Computed values

With r2SCAN meta-GGA, we obtain for tetragonal VNb₂MoSi₈ (P4/mmm) an electronic density of states near the Fermi level (within about 0.4 eV) of 0.283 states/eV per atom. Calculations on Cu2NBr (C2) with revPBE+D3(BJ) (remark: doubtful) yield an electronic density of states near the Fermi level (within about 0.2 eV) of 0.221 states/eV per atom. With DFT (PBEsol), we obtain for GaAl2B2As5 (Imm2) (remark: doubtful: the gap is so narrow that the bands may be inverted) a hole eff. mass (directional harmonic avg.) of 0.226 m0. With PET-OMAD-S+D3(BJ) (machine-learned potential), we obtain for wurtzite cadmium telluride (remark: without LO-TO splitting) a highest Γ-point phonon frequency of 156 cm^-1. In experiments on CdTe (F-43m), the highest zone-centre phonon is 141 cm⁻¹ (Raman scattering). Calculations on fluorite-type PtSn₂ with DFT (PBEsol) yield a cell volume per atom of 22.3 Å³/atom. In experiments on it, the volume is 22.19 Å³/atom (diffraction). Calculations on Ta5NbN3 (Cm) (+2% biaxial strain in the (001) plane) with DFT (PBE) yield an electronic density of states near the Fermi level (within about 0.2 eV) of 0.358 states/eV per atom, an E(ε) − E(0) of 15.63 meV atom⁻¹ and an average in-plane normal stress (+ tensile, − compressive) of 9.025 GPa. With PET-OMAD-S+D3(BJ) (machine-learned potential), we obtain for BaS2 (C2/c) (+2% biaxial strain in the (001) plane) a cell volume per atom of 27.7 Å³/atom. In the lab, unstrained BaS2 (C2/c) shows a volume of 29.04 Å³/atom (diffraction). Calculations on TiSiC2 (P3m1) (on the lattice of HfSiC2) with DFT-LDA yield a hole eff. mass (directional harmonic avg.) of 0.661 m0. Calculations on sillimanite (Al₂SiO₅) with DFT (PBEsol) yield a ΔHf of -3.04 eV atom⁻¹. In experiments on it, the formation enthalpy is -2587.8 kJ/mol (sillimanite, 298 K). With DFT (PBE), we obtain for fluorite-type stannic oxide (using the ZrO₂ cell parameters) (remark: doubtful: the gap is so narrow that the bands may be crossed or inverted) a theoretical lowest direct bandgap of 1.481 eV. As measured, unstrained SnO2 (P42/mnm) has a band gap of 3.5 eV (approximate). With PET-OMat-S (machine-learned potential), we obtain for rhombohedral Zr₆TiN₇ (R3̄m) (+0.5% biaxial strain parallel to (0001)) an E(ε) − E(0) of 0.726 meV atom⁻¹ and an average in-plane normal stress (+ tensile, − compressive) of 1.966 GPa. Calculations on trigonal Ge₅Si₇ (P3m1) with MACE-MPA-0 (machine-learned potential) yield a B0 of 81 GPa. Calculations on monoclinic ordered GeS₀.₅Se₀.₂₅Te₀.₂₅ (Cm) with DFT (PBEsol) yield a theoretical lowest direct bandgap of 0.221 eV. With SCAN, we obtain for orthorhombic TaNbTiN₃ (Amm2) an electronic density of states near the Fermi level (within about 0.2 eV) of 0.485 states/eV per atom. Calculations on orthorhombic ordered CdSnS₀.₅Te₁.₅ (Pmmm) with PET-MAD-S 1.6 (machine-learned potential) yield a cell volume per atom of 28.2 Å³/atom. With r2SCAN meta-GGA, we obtain for cubic Cs₂KAgF₆ (Fm3̄m) a cell volume per atom of 19.5 Å³/atom. In the lab, Cs2KAgF6 (Fm-3m) shows a volume of 19.31 Å³/atom (diffraction).